{"compound": "NiPdPt2Si4", "space_group": "Pm, no. 6", "method": "SevenNet-0 (machine-learned potential)", "arithmetic mean of the Voigt and Reuss shear moduli [GPa]": 35.04, "Young's modulus (Voigt–Reuss–Hill average) [GPa]": 97.56}
{"compound": "zinc blende cupric oxide", "method": "MACE-MPA-0 (machine-learned potential)", "arithmetic mean of the Voigt and Reuss shear moduli [GPa]": 11.35, "Young's modulus (Voigt–Reuss–Hill average) [GPa]": 33.13, "relative total energy (P42/mmc phase taken as zero) [meV/atom]": 154.2, "experiment": "CuO (C2/c): shear modulus = 47 GPa (polycrystal, measured elastic data extrapolated to full density), Young's modulus = 125 GPa (polycrystal, measured elastic data extrapolated to full density)"}
{"compound": "InYN2", "space_group": "P4/mmm, no. 123", "method": "PET-MAD-S 1.6 (machine-learned potential)", "arithmetic mean of the Voigt and Reuss shear moduli [GPa]": 107.2, "Young's modulus (Voigt–Reuss–Hill average) [GPa]": 263.2, "second-order elastic constant C11 [GPa]": 321.6, "second-order elastic constant C12 [GPa]": 73.10, "second-order elastic constant C13 [GPa]": 91.17, "second-order elastic constant C33 [GPa]": 297.8}
{"compound": "InScN2", "space_group": "P3m1, no. 156", "method": "PET-MAD-S 1.6 (machine-learned potential)", "arithmetic mean of the Voigt and Reuss shear moduli [GPa]": 47.42, "Young's modulus (Voigt–Reuss–Hill average) [GPa]": 127.1, "second-order elastic constant C11 [GPa]": 220.8, "second-order elastic constant C12 [GPa]": 115.8, "second-order elastic constant C13 [GPa]": 105.9, "second-order elastic constant C33 [GPa]": 139.6}
{"compound": "AlBN2", "space_group": "R3m", "method": "SevenNet-l3i5 (machine-learned potential)", "arithmetic mean of the Voigt and Reuss shear moduli [GPa]": 99.01, "Young's modulus (Voigt–Reuss–Hill average) [GPa]": 262.6, "second-order elastic constant C11 [GPa]": 362.4, "second-order elastic constant C12 [GPa]": 229.4, "second-order elastic constant C13 [GPa]": 116.8, "second-order elastic constant C33 [GPa]": 636.4}
{"compound": "Ti2N2O", "space_group": "Cmc2_1, no. 36", "method": "MACE-MPA-0 (machine-learned potential)", "arithmetic mean of the Voigt and Reuss shear moduli [GPa]": 25.73, "Young's modulus (Voigt–Reuss–Hill average) [GPa]": 68.73, "VRH Poisson's ratio": 0.336, "longitudinal wave speed cL in a polycrystal [km s⁻¹]": 6.145, "polycrystalline shear wave velocity [km s⁻¹]": 3.057, "Debye temperature ΘD from the average sound velocity [K]": 398.3}
{"compound": "Zr3CN", "space_group": "R-3, no. 148", "method": "PET-MAD-S 1.6 (machine-learned potential)", "arithmetic mean of the Voigt and Reuss shear moduli [GPa]": 104.5, "Young's modulus (Voigt–Reuss–Hill average) [GPa]": 259.3, "second-order elastic constant C11 [GPa]": 303.0, "second-order elastic constant C12 [GPa]": 92.37, "second-order elastic constant C13 [GPa]": 99.25, "second-order elastic constant C33 [GPa]": 311.7}
{"compound": "TiSbSe2Te2", "space_group": "Pm", "method": "MACE-MPA-0 (machine-learned potential)", "arithmetic mean of the Voigt and Reuss shear moduli [GPa]": 7.47, "Young's modulus (Voigt–Reuss–Hill average) [GPa]": 18.98, "VRH Poisson's ratio": 0.270, "longitudinal wave speed cL in a polycrystal [km s⁻¹]": 2.127, "polycrystalline shear wave velocity [km s⁻¹]": 1.194, "Debye temperature ΘD from the average sound velocity [K]": 126.2}
{"compound": "Pt3FeZr2", "space_group": "R-3m, no. 166", "method": "MACE-MPA-0 (machine-learned potential)", "arithmetic mean of the Voigt and Reuss shear moduli [GPa]": 85.99, "Young's modulus (Voigt–Reuss–Hill average) [GPa]": 225.4, "second-order elastic constant C11 [GPa]": 344.2, "second-order elastic constant C12 [GPa]": 141.0, "second-order elastic constant C13 [GPa]": 124.0, "second-order elastic constant C33 [GPa]": 320.8}
{"compound": "SnGe", "space_group": "P6_3mc, no. 186", "method": "r2SCAN meta-GGA", "arithmetic mean of the Voigt and Reuss shear moduli [GPa]": 35.35, "Young's modulus (Voigt–Reuss–Hill average) [GPa]": 87.40, "second-order elastic constant C11 [GPa]": 106.6, "second-order elastic constant C12 [GPa]": 32.80, "second-order elastic constant C13 [GPa]": 23.59, "second-order elastic constant C33 [GPa]": 124.1}
{"compound": "Zn2STe", "space_group": "P3m1", "method": "DFT (PBEsol)", "arithmetic mean of the Voigt and Reuss shear moduli [GPa]": 26.88, "Young's modulus (Voigt–Reuss–Hill average) [GPa]": 70.18, "second-order elastic constant C11 [GPa]": 97.06, "second-order elastic constant C12 [GPa]": 42.97, "second-order elastic constant C13 [GPa]": 34.87}
{"compound": "Cu4ScGa3O8", "space_group": "P-3m1", "method": "MACE-MPA-0 (machine-learned potential)", "arithmetic mean of the Voigt and Reuss shear moduli [GPa]": 43.87, "Young's modulus (Voigt–Reuss–Hill average) [GPa]": 117.7, "second-order elastic constant C11 [GPa]": 173.5, "second-order elastic constant C12 [GPa]": 67.94, "second-order elastic constant C13 [GPa]": 83.44, "second-order elastic constant C33 [GPa]": 366.4}
{"compound": "In6Sb5Bi", "space_group": "P-4m2, no. 115", "method": "DFT (PBE)", "arithmetic mean of the Voigt and Reuss shear moduli [GPa]": 18.21, "Young's modulus (Voigt–Reuss–Hill average) [GPa]": 46.67, "second-order elastic constant C11 [GPa]": 63.34, "second-order elastic constant C12 [GPa]": 16.01, "second-order elastic constant C13 [GPa]": 27.39, "second-order elastic constant C33 [GPa]": 51.93}
{"compound": "Nb2W3C2N3", "space_group": "P-6m2", "method": "MACE-MPA-0 (machine-learned potential)", "arithmetic mean of the Voigt and Reuss shear moduli [GPa]": 113.0, "Young's modulus (Voigt–Reuss–Hill average) [GPa]": 303.8, "second-order elastic constant C11 [GPa]": 506.4, "second-order elastic constant C12 [GPa]": 254.8, "second-order elastic constant C13 [GPa]": 198.4, "second-order elastic constant C33 [GPa]": 606.4}
{"compound": "B20 ruthenium monosilicide", "method": "DFT (PBEsol)", "arithmetic mean of the Voigt and Reuss shear moduli [GPa]": 110.4, "Young's modulus (Voigt–Reuss–Hill average) [GPa]": 285.8, "second-order elastic constant C11 [GPa]": 330.5, "second-order elastic constant C12 [GPa]": 181.6, "second-order elastic constant C44 [GPa]": 143.9}
{"compound": "MgPbSSe", "space_group": "Pmm2, no. 25", "method": "PET-OMat-S (machine-learned potential)", "arithmetic mean of the Voigt and Reuss shear moduli [GPa]": 17.95, "Young's modulus (Voigt–Reuss–Hill average) [GPa]": 45.76}
{"compound": "Al2GaP3", "space_group": "I-4m2, no. 119", "method": "DFT (PBEsol)", "arithmetic mean of the Voigt and Reuss shear moduli [GPa]": 47.97, "Young's modulus (Voigt–Reuss–Hill average) [GPa]": 121.4, "second-order elastic constant C11 [GPa]": 160.0, "second-order elastic constant C12 [GPa]": 34.82, "second-order elastic constant C13 [GPa]": 64.22}
{"compound": "Co5Pt3Ni2", "space_group": "P4/mmm", "method": "PET-OMat-S (machine-learned potential)", "arithmetic mean of the Voigt and Reuss shear moduli [GPa]": 102.5, "Young's modulus (Voigt–Reuss–Hill average) [GPa]": 240.1, "second-order elastic constant C11 [GPa]": 301.5, "second-order elastic constant C12 [GPa]": 7.27, "second-order elastic constant C13 [GPa]": 74.08, "second-order elastic constant C33 [GPa]": 188.5}
{"compound": "cubic CsSnI3", "space_group": "Pm-3m", "method": "DFT (PBEsol)", "arithmetic mean of the Voigt and Reuss shear moduli [GPa]": 8.32, "Young's modulus (Voigt–Reuss–Hill average) [GPa]": 21.66, "second-order elastic constant C11 [GPa]": 44.99, "second-order elastic constant C12 [GPa]": 4.75, "second-order elastic constant C44 [GPa]": 4.16}
{"compound": "WMo7N8", "space_group": "P-6m2", "method": "DFT (PBEsol)", "arithmetic mean of the Voigt and Reuss shear moduli [GPa]": 237.3, "Young's modulus (Voigt–Reuss–Hill average) [GPa]": 590.2, "second-order elastic constant C11 [GPa]": 660.2, "second-order elastic constant C12 [GPa]": 222.9, "second-order elastic constant C13 [GPa]": 222.3, "second-order elastic constant C33 [GPa]": 810.6}
{"compound": "Al6P4SbAs", "space_group": "Cm, no. 8", "method": "GFN1-xTB (tight binding)", "arithmetic mean of the Voigt and Reuss shear moduli [GPa]": 32.92, "Young's modulus (Voigt–Reuss–Hill average) [GPa]": 85.32, "VRH Poisson's ratio": 0.296, "Vickers hardness HV from an empirical formula [GPa]": 4.971, "longitudinal wave speed cL in a polycrystal [km s⁻¹]": 6.091, "polycrystalline shear wave velocity [km s⁻¹]": 3.279}
{"compound": "YLuO3", "space_group": "P3m1, no. 156", "method": "SevenNet-0 (machine-learned potential)", "arithmetic mean of the Voigt and Reuss shear moduli [GPa]": 35.57, "Young's modulus (Voigt–Reuss–Hill average) [GPa]": 99.00, "second-order elastic constant C11 [GPa]": 249.1, "second-order elastic constant C12 [GPa]": 152.4, "second-order elastic constant C13 [GPa]": 105.7, "second-order elastic constant C33 [GPa]": 182.1}
{"compound": "hexagonal lithium antimonide", "space_group": "P6_3/mmc, no. 194", "method": "DFT (PBEsol)", "arithmetic mean of the Voigt and Reuss shear moduli [GPa]": 24.99, "Young's modulus (Voigt–Reuss–Hill average) [GPa]": 58.71, "second-order elastic constant C11 [GPa]": 77.00, "second-order elastic constant C12 [GPa]": 16.47, "second-order elastic constant C13 [GPa]": 2.06}
{"compound": "TiMoSr2O6", "space_group": "P4/mmm, no. 123", "method": "PET-OMat-S (machine-learned potential)", "arithmetic mean of the Voigt and Reuss shear moduli [GPa]": 80.21, "Young's modulus (Voigt–Reuss–Hill average) [GPa]": 205.5, "second-order elastic constant C11 [GPa]": 281.4, "second-order elastic constant C12 [GPa]": 107.8, "second-order elastic constant C13 [GPa]": 89.84, "second-order elastic constant C33 [GPa]": 272.8}